DFT results

Within r²SCAN, VCu2 (P4/nmm) is found to have a minimum plasma energy ħω_p over all directions of 4.07 eV, a free-carrier plasma frequency along the direction where it is highest of 6.02 eV, a plasma frequency along the a axis of 6.02 eV, an intraband plasma frequency for b-axis polarisation of 6.02 eV, a plasma frequency along the c axis of 4.07 eV and a root mean square Fermi velocity of 5.70 10⁵ m/s.

Within r²SCAN, the (0 1 0) surface plane of Ga3Mg9Sr (C2/m) is found to have a ΔE_ads of undissociated H2 at the r²SCAN level of -0.08 eV.

Ga2MgGeN4 (Pmn2_1) was studied in HSE06, where its calculated direct band gap equals 3.63 eV.

Measurements on Sn2K2O3 (R-3m) find a volume of 21.28 Å³/atom (diffraction). Within rev-vdW-DF2, rhombohedral Sn2K2O3 is found to have an average volume per atom of 21.4 Å³ per atom.

RuHg7Ag16Si8O32 (P1) was studied in r²SCAN, where its mass density equals 7.30 g/cc, its energy above the convex hull of competing phases equals 111 meV per atom, its cohesive energy (E_coh) equals 4.10 eV atom⁻¹ and its electronic density of states at the Fermi level N(EF) equals 0.05 per eV per atom.

A dilute As impurity in GaV4C3 (P6_3/mmc) was studied in r²SCAN, where its ΔH_sol(As on C site) equals 3.42 eV, its solution energy of As on the C site at saturation equals 4.32 eV and its volume change per As atom substituting for C equals 13.2 Å³.

The H interstitial in RhScTe (F-43m) was studied in r2SCAN+rVV10, against HSE06's band edges, where its depth of the defect's deepest level from the nearer band edge equals 0.24 eV, its donor energy level below the bottom of the conduction band equals 0.83 eV, its acceptor CTL w.r.t. VBM equals 0.24 eV and its E_f(H_i⁺, EF = E_VBM) equals 1.71 eV.

The (1 1 0) surface plane of CsCl-type CuPd was studied in r²SCAN, where its surface energy γ equals 1.64 J/m^2.

monoclinic Cr3Te4 was studied in a learned potential, on slabs that it relaxed and DFT didn't, where its ⟨γ⟩_Wulff (MLIP-relaxed slabs, not DFT-relaxed) equals 0.52 J/m^2, its relative area of the predominant {hkl} family on the equilibrium crystal shape (ECS), from MLIP-optimized slabs without DFT reoptimization equals 34 %, its flatness of the equilibrium crystal shape from slabs relaxed with a machine-learning potential rather than DFT equals 1.48, its elongation of the Wulff construction from slabs optimized with a machine learning interatomic potential but not with DFT equals 1.25 and its equilibrium morphology sphericity (slabs optimised by ML potential, not by DFT) equals 0.85.

The (1 0 3) surface plane of TaAs (I4_1md) was studied in r²SCAN (remark: on the As side of (103), nearest to Ta), where its DFT-r2SCAN reaction barrier for H2 dissociation from the adsorbed molecular precursor equals 0.22 eV, its dissociative adsorption barrier of gas-phase H2 (r2SCAN) equals 0.14 eV, its dissociative chemisorption energy of H2 with fragments on neighbouring sites at the r²SCAN level equals -0.51 eV and its r2SCAN saddle-point energy for H2 dissociation equals 0.14 eV.

Within r2SCAN+rVV10, Sc3AsTe3 (P2_1/m) is found to have a total magnetic moment per atom of 0.00 μB/atom.

GaZr2Y (P4/mmm) was studied in r2SCAN+rVV10, where its bulk modulus B equals 83 GPa.

Within r²SCAN, the He interstitial in Ti4N5 (I4/m) is found to have an E_bind (single He interstitial) of -1.20 eV, a V(host + one He atom) − V(host) of 2.1 Å³ and a He-induced change in net cell magnetic moment (one atom added) of 0.00 μ_B.

Hg2MgSe3 (Cc) was studied in HSE06, where its calculated electronic band gap equals 1.05 eV.

The (0 1 1) surface plane of orthorhombic PtSi (Pnma) was studied in RPBE, where its H adsorption energy (RPBE) equals -0.62 eV.

Within r²SCAN, GaPtO4 (I4_1md) is found to have a bulk modulus B of 233 GPa.

Within r2SCAN+rVV10, AlInCd4Hf4 (Cmmm) (without spin polarization) is found to have a formation energy of -0.17 eV atom⁻¹.

Within RPBE, the (11-21) surface plane of In3Au2Gd3 (P-62m) is found to have a H adsorption energy (RPBE) of -0.28 eV, a RPBE adsorption energy of OH of -1.58 eV and a RPBE adsorption energy difference ΔE_H − ΔE_OH of 1.30 eV.

Within r2SCAN+U, Cr3LiO8 (Pnnm) is found to have a total magnetic moment per atom of 0.00 μB/atom.

V2HfO6 (C2/m) was studied in HSE06 (remark: the magnetic order is undecided), where its total magnetic moment per atom equals 0.00 μB/atom.

ZnCa4O5 (I4) was studied in r2SCAN+rVV10, where its separation between the STH level and the top of the valence band equals 1.82 eV and its self-trapped hole (STH) binding energy equals 0.954 eV.

The (1 0 1) surface plane of CuHoS2 (Pnma) was studied in r²SCAN, where its surface energy γ equals 0.56 J/m^2.

The (1 1 1) surface plane of C15 Rh2Gd was studied in r²SCAN, where its surface energy γ equals 1.87 J/m^2.

SrMg8Cd7Te4Se12 (P1) was studied in HSEsol, where its formation energy equals -1.05 eV atom⁻¹.